| Compound | Symmetry | Case | measured | Functional | Result |
|---|---|---|---|---|---|
| Mg3NiAs2O9 | No. 12 | - | - | PBE+U | largest spin moment on one atom 1.820 μB |
| tetragonal BaO2 | I4/mmm | +1.6% biaxial strain in the (100) plane | unstrained BaO2 (I4/mmm): volume = 16.52 Å³/atom (diffraction) | PBE+D3(BJ) | volume 17 Å³/atom |